crystal	symmetry	case	experimental value	functional	result
Cd<sub>2</sub>Pb<sub>2</sub>Se<sub>5</sub>Sn	P-1	at 4 GPa	-	r2SCAN meta-GGA	lattice parameter a 7.169 Å; b-axis lattice constant 8.224 Å; cell length c 9.244 Å; density ρ 7.697 g/cm3; mean NN distance 2.842 Å; shortest Sn–neighbor distance in the first coordination shell 2.872 Å
ordered BaZn<sub>3.5</sub>Cd<sub>0.5</sub>	P-4m2	+1% uniaxial strain along [110]	-	r2SCAN meta-GGA	lattice parameter a 4.533 Å; cell length c 11.07 Å; density ρ 6.166 g/cm3; mean NN distance 2.818 Å; shortest Ba–neighbor distance in the first coordination shell 3.452 Å; longest Ba bond length in the first coordination shell 3.937 Å
FeIr<sub>2</sub>	P-3m1	spins parallel	-	DFT (PBEsol)	lattice parameter a 2.675 Å; cell length c 6.398 Å; density ρ 18.45 g/cm3; mean NN distance 2.570 Å
calcite-type BFeO<sub>3</sub>	R-3c	-	a = 4.626, c = 14.493 Å (rhombohedral calcite structure, single crystal), density = 4.28 g/cm³ (trigonal, 298 K, X-ray density)	r2SCAN meta-GGA	lattice parameter a 4.624 Å; cell length c 14.45 Å; density ρ 4.269 g/cm3; mean NN distance 1.509 Å
Al<sub>6</sub>AuCuLa<sub>6</sub>Si<sub>4</sub>	P-62m	+3% biaxial strain in the (0001) plane	-	r2SCAN meta-GGA	lattice parameter a 7.478 Å; cell length c 8.638 Å; density ρ 5.431 g/cm3; mean NN distance 2.883 Å; shortest Al–neighbor distance in the first coordination shell 2.684 Å; longest Al bond length in the first coordination shell 2.998 Å
Pd<sub>2</sub>Se<sub>3</sub>	R-3m	-	-	r²SCAN+rVV10	lattice parameter a 3.753 Å; cell length c 48.26 Å; density ρ 7.612 g/cm3; mean NN distance 2.493 Å
Cu<sub>5</sub>MnP	P4/mmm	-	-	DFT (PBEsol)	lattice parameter a 3.769 Å; cell length c 6.236 Å; density ρ 7.568 g/cm3; mean NN distance 2.395 Å
tetragonal KNbO<sub>3</sub>	-	+1% biaxial strain in the (110) plane	unstrained KNbO3 (distorted perovskite, Amm2): density = 4.62 g/cm³; unstrained KNbO3 (tetragonal, P4mm): a = 3.997, c = 4.063 Å	HSE06 hybrid DFT	lattice parameter a 3.964 Å; cell length c 4.175 Å; density ρ 4.558 g/cm3; mean NN distance 2.079 Å; shortest Nb–neighbor distance in the first coordination shell 1.813 Å; longest Nb bond length in the first coordination shell 2.361 Å
RuSc<sub>6</sub>Te<sub>2</sub>	P-62m	-	a = 7.719 Å (polycrystal, 295 K, powder X-ray diffraction)	r2SCAN meta-GGA	lattice parameter a 7.743 Å; cell length c 3.847 Å; density ρ 5.205 g/cm3; mean NN distance 2.854 Å; shortest Sc–neighbor distance in the first coordination shell 2.663 Å; longest Sc bond length in the first coordination shell 3.483 Å
As<sub>4</sub>In<sub>6</sub>NP	Pm	-	-	r2SCAN meta-GGA	lattice parameter a 5.823 Å; b-axis lattice constant 4.159 Å; cell length c 12.62 Å; density ρ 5.615 g/cm3; mean NN distance 2.470 Å; β angle of the conventional unit cell 90.02 °
FNbO<sub>3</sub>Tl<sub>2</sub>	I4mm	-	-	r2SCAN meta-GGA	lattice parameter a 3.951 Å; cell length c 15.19 Å; density ρ 7.968 g/cm3; mean NN distance 2.215 Å; longest Nb bond length in the first coordination shell 2.226 Å
CB4Cl6O	R3m	at 0.5 GPa	CB4Cl6O (R3m) at ambient pressure: a = 11.15, c = 7.586 Å (292 K, diffraction)	HSE06+D3	lattice parameter a 10.97 Å; cell length c 7.436 Å; density ρ 1.824 g/cm3; mean NN distance 1.611 Å; shortest B–neighbor distance in the first coordination shell 1.501 Å; longest B bond length in the first coordination shell 1.747 Å
fluorite-type NiSi<sub>2</sub>	-	-	a = 5.406 Å (cubic Fm-3m, diffraction), density = 4.83 g/cm³ (cubic, 298 K)	r2SCAN meta-GGA	lattice parameter a 5.383 Å; density ρ 4.891 g/cm3; mean NN distance 2.331 Å; shortest Ni–neighbor distance in the first coordination shell 2.331 Å; longest Ni bond length in the first coordination shell 2.331 Å
C<sub>7</sub>H<sub>11</sub>NO<sub>4</sub>	P2<sub>1</sub>	-	-	r²SCAN+D3(BJ)	lattice parameter a 4.625 Å; b-axis lattice constant 14.47 Å; cell length c 5.446 Å; density ρ 1.598 g/cm3; mean NN distance 1.086 Å; β angle of the conventional unit cell 99.15 °
MnAu2Ag6	P-1	-1% uniaxial strain along [100]	-	DFT (PBEsol)	lattice parameter a 3.957 Å; b-axis lattice constant 6.377 Å; cell length c 6.498 Å; density ρ 12.30 g/cm3; mean NN distance 2.802 Å; shortest Au–neighbor distance in the first coordination shell 2.773 Å
Ag<sub>3</sub>Cu<sub>2</sub>In<sub>2</sub>Ni	R3m	at 10 GPa	-	r2SCAN meta-GGA	lattice parameter a 4.371 Å; cell length c 21.55 Å; density ρ 10.32 g/cm3; mean NN distance 2.571 Å; shortest Ag–neighbor distance in the first coordination shell 2.630 Å; longest Ag bond length in the first coordination shell 3.159 Å
Sc4GeTe3	Cmmm	Cmmm order	-	r2SCAN meta-GGA	lattice parameter a 8.281 Å; b-axis lattice constant 11.64 Å; cell length c 4.080 Å; density ρ 5.364 g/cm3; mean NN distance 2.806 Å
Y2CoPdC	P4/mmm	-1% biaxial strain in the (001) plane	-	r2SCAN meta-GGA	lattice parameter a 4.918 Å; cell length c 3.580 Å; density ρ 6.812 g/cm3; mean NN distance 2.308 Å; shortest Co–neighbor distance in the first coordination shell 1.790 Å; longest Co bond length in the first coordination shell 1.790 Å
Hf<sub>4</sub>Ru<sub>5</sub>Zn	P4/mmm	-	-	r2SCAN meta-GGA	lattice parameter a 3.216 Å; cell length c 15.62 Å; density ρ 13.20 g/cm3; mean NN distance 2.732 Å; shortest Zn–neighbor distance in the first coordination shell 2.676 Å; longest Zn bond length in the first coordination shell 3.216 Å
ordered Cd<sub>0.25</sub>Hg<sub>0.75</sub>S	R3m	-2.4% uniaxial strain along [11-20]	-	r2SCAN meta-GGA	lattice parameter a 4.206 Å; cell length c 41.22 Å; density ρ 6.773 g/cm3; mean NN distance 2.555 Å; shortest S–neighbor distance in the first coordination shell 2.546 Å; longest S bond length in the first coordination shell 2.569 Å
Ti5Mg2	C2/m	+2.25% uniaxial strain along [010]	-	r2SCAN meta-GGA	lattice parameter a 9.499 Å; b-axis lattice constant 4.184 Å; cell length c 6.487 Å; density ρ 3.749 g/cm3; mean NN distance 2.882 Å; shortest Mg–neighbor distance in the first coordination shell 2.870 Å
H<sub>4</sub>Na<sub>2</sub>Ni	I4/mmm	-	-	DFT (PBEsol)	lattice parameter a 3.435 Å; cell length c 11.41 Å; density ρ 2.680 g/cm3; mean NN distance 1.844 Å
Al<sub>3</sub>Co<sub>6</sub>Hf<sub>2</sub>Mo	P4/mmm	+1.2% biaxial strain in the (001) plane	-	DFT (PBEsol)	lattice parameter a 3.020 Å; cell length c 17.28 Å; density ρ 9.350 g/cm3; mean NN distance 2.560 Å; shortest Mo–neighbor distance in the first coordination shell 2.567 Å; longest Mo bond length in the first coordination shell 3.020 Å
CdPb<sub>3</sub>SSe<sub>3</sub>	P4mm	-0.5% biaxial strain in the (001) plane	-	r2SCAN meta-GGA	lattice parameter a 4.247 Å; cell length c 12.04 Å; density ρ 7.671 g/cm3; mean NN distance 2.885 Å; shortest Cd–neighbor distance in the first coordination shell 2.724 Å; longest Cd bond length in the first coordination shell 3.004 Å
AlGaO<sub>2</sub>Sc<sub>6</sub>	Fmmm	-1.5% uniaxial strain along [010]	-	r2SCAN meta-GGA	lattice parameter a 6.597 Å; b-axis lattice constant 8.343 Å; cell length c 12.25 Å; density ρ 3.926 g/cm3; mean NN distance 2.348 Å; shortest Ga–neighbor distance in the first coordination shell 3.047 Å
ZrTa2Mo2C5	C2/m	+1% biaxial strain in the (100) plane	-	r2SCAN meta-GGA	lattice parameter a 10.49 Å; b-axis lattice constant 3.189 Å; cell length c 7.937 Å; density ρ 10.18 g/cm3; mean NN distance 2.156 Å; shortest Zr–neighbor distance in the first coordination shell 2.279 Å
MoSeTe	Pm	-	-	r²SCAN+D3(BJ)	lattice parameter a 6.075 Å; b-axis lattice constant 3.392 Å; cell length c 13.57 Å; density ρ 7.189 g/cm3; mean NN distance 2.625 Å; β angle of the conventional unit cell 91.55 °
CoMnV<sub>6</sub>	Cmmm	at 5 GPa	-	r2SCAN meta-GGA	lattice parameter a 5.764 Å; b-axis lattice constant 17.29 Å; cell length c 5.765 Å; density ρ 7.275 g/cm3; mean NN distance 2.486 Å; shortest V–neighbor distance in the first coordination shell 2.476 Å
Ba<sub>2</sub>GeMg<sub>6</sub>Si<sub>2</sub>	Cm	-	-	r2SCAN meta-GGA	lattice parameter a 16.93 Å; b-axis lattice constant 9.219 Å; cell length c 8.463 Å; density ρ 3.190 g/cm3; mean NN distance 2.872 Å; β angle of the conventional unit cell 120.0 °
C18H14O2Se2	P-1	+3% biaxial strain in the (001) plane	-	HSE06+D3	lattice parameter a 4.066 Å; b-axis lattice constant 10.40 Å; cell length c 10.72 Å; density ρ 1.719 g/cm3; mean NN distance 1.172 Å; shortest C–neighbor distance in the first coordination shell 1.083 Å
C<sub>20</sub>H<sub>16</sub>Br<sub>4</sub>FeS<sub>8</sub>Se<sub>8</sub>	P-1	-	-	r²SCAN+D3(BJ)	lattice parameter a 6.662 Å; b-axis lattice constant 8.124 Å; cell length c 33.20 Å; density ρ 2.819 g/cm3; mean NN distance 1.460 Å; shortest Fe–neighbor distance in the first coordination shell 2.343 Å
GeO<sub>4</sub>W	P4/mmm	at 6 GPa	-	r2SCAN meta-GGA	lattice parameter a 3.401 Å; cell length c 4.875 Å; density ρ 9.436 g/cm3; mean NN distance 2.087 Å; shortest W–neighbor distance in the first coordination shell 2.084 Å; longest W bond length in the first coordination shell 2.084 Å